Computed values

Q: What does SevenNet-l3i5+D3(BJ) (machine-learned potential) give for monoclinic CsRbSb2F8 (No. 5) (remark: doubtful: it relaxed to a cell whose proportions differ from the given one's by over 8%)?
A: The arithmetic mean of the Voigt and Reuss shear moduli is 6.70 GPa, the E_VRH is 17.32 GPa, the ν_VRH is 0.293, the longitudinal sound speed in the polycrystalline material is 2.304 km/s, the speed of sound (shear waves, polycrystal) is 1.247 km/s and the Debye temperature from elastic wave velocities is 153.3 K.

Q: What does PET-OMAD-S (machine-learned potential) give for tolovkite (IrSbS) (No. 198)?
A: The arithmetic mean of the Voigt and Reuss shear moduli is 86.92 GPa, the E_VRH is 218.3 GPa, the second-order elastic constant C11 is 290.6 GPa, the second-order elastic constant C12 is 78.01 GPa, the second-order elastic constant C44 is 75.95 GPa and the ν_VRH is 0.256.

Q: What does PBEsol give for Cs2CdZnF6 (Fm-3m)?
A: The arithmetic mean of the Voigt and Reuss shear moduli is 30.74 GPa, the E_VRH is 80.35 GPa, the second-order elastic constant C11 is 111.2 GPa, the second-order elastic constant C12 is 48.48 GPa, the second-order elastic constant C44 is 30.32 GPa and the Γ-point frequency of the computational cell's topmost phonon branch is 447.0 1/cm.

Q: What does SevenNet-l3i5 (machine-learned potential) give for rhombohedral sodium potassium niobate (KNaNb2O6) (No. 160)?
A: The arithmetic mean of the Voigt and Reuss shear moduli is 21.99 GPa, the E_VRH is 62.10 GPa, the second-order elastic constant C11 is 201.2 GPa, the second-order elastic constant C12 is 92.64 GPa, the second-order elastic constant C13 is 71.33 GPa and the second-order elastic constant C33 is 188.1 GPa.
Experimentally, K0.5Na0.5NbO3 (alloy, Amm2) has a Young's modulus of 102 GPa (298 K, poled ceramic, constant field). Experimentally, KNaNb2O6 (alloy, Amm2) has a shear modulus of 45.47 GPa (98% dense, resonant ultrasound spectroscopy).

Task: estimate the PET-OMAD-S (machine-learned potential) result for Y2PdRh (P4/mmm).
Answer: arithmetic mean of the Voigt and Reuss shear moduli 31.44 GPa, E_VRH 85.37 GPa, second-order elastic constant C11 135.4 GPa, second-order elastic constant C12 83.94 GPa, second-order elastic constant C13 79.98 GPa and second-order elastic constant C33 142.1 GPa

Task: estimate the rVV10 result for monoclinic SbGaTe3 (No. 11).
Answer: arithmetic mean of the Voigt and Reuss shear moduli 12.32 GPa, E_VRH 32.61 GPa and ν_VRH 0.323

Task: estimate the PET-OMat-S (machine-learned potential) result for Be2SnGeAs4 (I-4).
Answer: arithmetic mean of the Voigt and Reuss shear moduli 42.20 GPa, E_VRH 103.4 GPa, second-order elastic constant C11 103.6 GPa, second-order elastic constant C12 42.84 GPa, second-order elastic constant C13 41.66 GPa and second-order elastic constant C33 103.3 GPa

Q: What does PET-MAD-S 1.6 (machine-learned potential) give for trigonal SrInGa (No. 156) (remark: doubtful: it relaxed to a cell whose proportions differ from the given one's by over 8%)?
A: The arithmetic mean of the Voigt and Reuss shear moduli is 30.81 GPa, the E_VRH is 73.42 GPa, the second-order elastic constant C11 is 108.1 GPa, the second-order elastic constant C12 is 20.17 GPa, the second-order elastic constant C13 is 20.07 GPa and the second-order elastic constant C33 is 46.81 GPa.

Task: estimate the MACE-MPA-0 (machine-learned potential) result for monoclinic Mg6NbV2Pb3 (No. 12).
Answer: arithmetic mean of the Voigt and Reuss shear moduli 22.97 GPa, E_VRH 60.45 GPa, ν_VRH 0.316, longitudinal sound speed in the polycrystalline material 3.683 km/s, speed of sound (shear waves, polycrystal) 1.910 km/s and Debye temperature from elastic wave velocities 230.2 K

Q: What does PET-OMAD-S (machine-learned potential) give for tetragonal beryllium sulphide (BeS) (No. 136)?
A: The arithmetic mean of the Voigt and Reuss shear moduli is 44.33 GPa, the E_VRH is 113.2 GPa, the second-order elastic constant C11 is 123.3 GPa, the second-order elastic constant C12 is 65.20 GPa, the second-order elastic constant C13 is 50.60 GPa and the second-order elastic constant C33 is 186.3 GPa.

Task: estimate the PET-OMAD-S (machine-learned potential) result for In4AlP4Bi (Imm2).
Answer: arithmetic mean of the Voigt and Reuss shear moduli 23.19 GPa, E_VRH 61.57 GPa, ν_VRH 0.328, longitudinal sound speed in the polycrystalline material 4.186 km/s, speed of sound (shear waves, polycrystal) 2.120 km/s and Debye temperature from elastic wave velocities 237.7 K

Task: estimate the PBEsol result for rhombohedral ordered MgS0.5Se0.5 (No. 166).
Answer: arithmetic mean of the Voigt and Reuss shear moduli 49.08 GPa, E_VRH 119.9 GPa, second-order elastic constant C11 136.7 GPa, second-order elastic constant C12 39.13 GPa and second-order elastic constant C13 39.42 GPa

Q: What does MACE-MPA-0+D3(BJ) (machine-learned potential) give for tetragonal ordered Sc0.5In0.5N (No. 129)?
A: The arithmetic mean of the Voigt and Reuss shear moduli is 111.5 GPa, the E_VRH is 277.4 GPa, the second-order elastic constant C11 is 349.9 GPa, the second-order elastic constant C12 is 81.57 GPa, the second-order elastic constant C13 is 117.0 GPa and the second-order elastic constant C33 is 297.0 GPa.

Task: estimate the PET-OMAD-S (machine-learned potential) result for orthorhombic MgPb4S5 (No. 71).
Answer: arithmetic mean of the Voigt and Reuss shear moduli 23.66 GPa, E_VRH 62.06 GPa, ν_VRH 0.311, longitudinal sound speed in the polycrystalline material 3.519 km/s, speed of sound (shear waves, polycrystal) 1.842 km/s and Debye temperature from elastic wave velocities 212.3 K

Q: What does rVV10 give for monoclinic Cd2MnI5Cl (No. 8)?
A: The arithmetic mean of the Voigt and Reuss shear moduli is 8.68 GPa, the E_VRH is 22.78 GPa, the Γ-point frequency of the computational cell's topmost phonon branch is 190.7 1/cm, the highest spin moment of any atom is 4.387 μ_B, the alloy formation enthalpy from the P-31m parent compounds Cd2MnI6 and Cd2MnCl6 is 10.04 meV/atom and the ν_VRH is 0.312.

Task: estimate the PET-OMat-S (machine-learned potential) result for orthorhombic Sn2Pb2S3Se (No. 47).
Answer: arithmetic mean of the Voigt and Reuss shear moduli 24.62 GPa, E_VRH 63.42 GPa, Γ-point frequency of the computational cell's topmost phonon branch 196.0 1/cm, ν_VRH 0.288, longitudinal sound speed in the polycrystalline material 3.595 km/s and speed of sound (shear waves, polycrystal) 1.961 km/s

Q: What does PET-OMAD-S (machine-learned potential) give for monoclinic ordered Cs0.75Rb1.25Se (No. 6)?
A: The arithmetic mean of the Voigt and Reuss shear moduli is 3.77 GPa, the E_VRH is 10.32 GPa, the ν_VRH is 0.367, the longitudinal sound speed in the polycrystalline material is 2.129 km/s, the speed of sound (shear waves, polycrystal) is 0.975 km/s and the Debye temperature from elastic wave velocities is 95.81 K.

Task: estimate the PET-MAD-S 1.6 (machine-learned potential) result for tetragonal Hf2AgCu (No. 99).
Answer: arithmetic mean of the Voigt and Reuss shear moduli 52.07 GPa, E_VRH 136.8 GPa, second-order elastic constant C11 162.7 GPa, second-order elastic constant C12 107.0 GPa, second-order elastic constant C13 99.84 GPa and second-order elastic constant C33 159.6 GPa

Q: What does PET-OMat-S (machine-learned potential) give for Cu2GeS3 (P31m)?
A: The arithmetic mean of the Voigt and Reuss shear moduli is 18.58 GPa, the E_VRH is 51.03 GPa, the second-order elastic constant C11 is 90.49 GPa, the second-order elastic constant C12 is 63.89 GPa, the second-order elastic constant C13 is 41.74 GPa and the second-order elastic constant C33 is 129.6 GPa.

Task: estimate the PET-OMAD-S (machine-learned potential) result for TiSSe (Pnma).
Answer: arithmetic mean of the Voigt and Reuss shear moduli 17.38 GPa, E_VRH 43.92 GPa, ν_VRH 0.264, longitudinal sound speed in the polycrystalline material 3.513 km/s, speed of sound (shear waves, polycrystal) 1.990 km/s and Debye temperature from elastic wave velocities 242.5 K

Q: What does SevenNet-0 (machine-learned potential) give for Be2Zn3Se4Te (R3m)?
A: The arithmetic mean of the Voigt and Reuss shear moduli is 24.15 GPa, the E_VRH is 64.30 GPa, the second-order elastic constant C11 is 98.14 GPa, the second-order elastic constant C12 is 48.11 GPa, the second-order elastic constant C13 is 41.69 GPa and the second-order elastic constant C33 is 111.5 GPa.

Task: estimate the Stillinger-Weber (force field) result for rhombohedral CdZn6Se7 (No. 160).
Answer: arithmetic mean of the Voigt and Reuss shear moduli 28.44 GPa, E_VRH 74.09 GPa, second-order elastic constant C11 108.4 GPa, second-order elastic constant C12 45.29 GPa, second-order elastic constant C13 39.36 GPa and second-order elastic constant C33 99.21 GPa

Task: estimate the MACE-MPA-0 (machine-learned potential) result for tetragonal Tl4SbPBi2 (No. 82).
Answer: arithmetic mean of the Voigt and Reuss shear moduli 4.59 GPa, E_VRH 13.14 GPa, second-order elastic constant C11 39.03 GPa, second-order elastic constant C12 28.94 GPa, second-order elastic constant C13 28.44 GPa and second-order elastic constant C33 38.00 GPa

Q: What does PET-OMat-S (machine-learned potential) give for hexagonal NbNiSn (No. 194)?
A: The arithmetic mean of the Voigt and Reuss shear moduli is 59.41 GPa, the E_VRH is 157.6 GPa, the second-order elastic constant C11 is 233.3 GPa, the second-order elastic constant C12 is 136.0 GPa, the second-order elastic constant C13 is 104.5 GPa and the second-order elastic constant C33 is 211.8 GPa.

Q: What does SevenNet-0 (machine-learned potential) give for tetragonal ordered MgS0.8Te0.2 (No. 119)?
A: The arithmetic mean of the Voigt and Reuss shear moduli is 16.38 GPa, the E_VRH is 43.86 GPa, the second-order elastic constant C11 is 73.81 GPa, the second-order elastic constant C12 is 24.60 GPa, the second-order elastic constant C13 is 37.67 GPa and the second-order elastic constant C33 is 61.07 GPa.

Q: What does PET-OMat-S (machine-learned potential) give for tetragonal Hf2Ti2CN3 (No. 99)?
A: The arithmetic mean of the Voigt and Reuss shear moduli is 157.7 GPa, the E_VRH is 390.2 GPa, the second-order elastic constant C11 is 485.2 GPa, the second-order elastic constant C12 is 183.7 GPa, the second-order elastic constant C13 is 119.5 GPa and the second-order elastic constant C33 is 426.3 GPa.

Q: What does PBEsol give for trigonal RbKZn2Bi2 (No. 164)?
A: The arithmetic mean of the Voigt and Reuss shear moduli is 14.97 GPa, the E_VRH is 37.04 GPa, the second-order elastic constant C11 is 67.63 GPa, the second-order elastic constant C12 is 26.38 GPa, the second-order elastic constant C13 is 6.81 GPa and the second-order elastic constant C33 is 26.73 GPa.

Q: What does PET-OMat-S+D3(BJ) (machine-learned potential) give for tetragonal barium triselenide (BaSe3) (No. 127)?
A: The arithmetic mean of the Voigt and Reuss shear moduli is 22.82 GPa, the E_VRH is 58.56 GPa, the relative energy E_rel (reference: P-421m structure) is 47.00 meV/atom, the ν_VRH is 0.283, the longitudinal sound speed in the polycrystalline material is 3.609 km/s and the speed of sound (shear waves, polycrystal) is 1.986 km/s.

Task: estimate the PET-MAD-S 1.6+D3(BJ) (machine-learned potential) result for trigonal Bi4Sb2S3 (No. 164).
Answer: arithmetic mean of the Voigt and Reuss shear moduli 23.44 GPa, E_VRH 60.65 GPa, second-order elastic constant C11 96.09 GPa, second-order elastic constant C12 37.74 GPa, second-order elastic constant C13 35.95 GPa and second-order elastic constant C33 52.06 GPa

Q: What does PBEsol give for Pb4PtS4Se (R-3m)?
A: The arithmetic mean of the Voigt and Reuss shear moduli is 14.32 GPa, the E_VRH is 40.24 GPa, the second-order elastic constant C11 is 81.88 GPa, the second-order elastic constant C12 is 67.65 GPa, the second-order elastic constant C13 is 63.76 GPa and the second-order elastic constant C33 is 82.88 GPa.

Task: estimate the SevenNet-0 (machine-learned potential) result for rhombohedral BaGeF (No. 166).
Answer: arithmetic mean of the Voigt and Reuss shear moduli 16.21 GPa, E_VRH 44.09 GPa, second-order elastic constant C11 79.65 GPa, second-order elastic constant C12 49.13 GPa, second-order elastic constant C13 35.38 GPa and second-order elastic constant C33 75.68 GPa

Q: What does rev-vdW-DF2 give for tetragonal CsAgC2 (No. 123)?
A: The arithmetic mean of the Voigt and Reuss shear moduli is 11.61 GPa, the E_VRH is 30.25 GPa, the second-order elastic constant C11 is 23.09 GPa, the second-order elastic constant C12 is 13.89 GPa and the second-order elastic constant C13 is 0.73 GPa.